Computed values

crystal; space group; system; functional; remark; calculated E_gap [eV]; lab value
HfPdAu2; Pmmn; (001) surface, 5.0 Å film; HISS; -; 0.00; -
corundum-type V2O3; R-3c; (11-20) surface, 4.8 Å film; HSE06; doubtful; 0.21; bulk V2O3 (monoclinic, antiferromagnetic insulator, C2/c): band gap 0.75 eV (single crystal, optical conductivity)
La2PbSnO6; #146; -; HSE06; -; 3.79; -
Ag2Cu3Al; -; film with its surfaces parallel to the (001) planes, about 13 Å thick (on the ordered crystal's own axes), with Co for the outermost Ag; PBEsol+DMFT; -; 0.00; -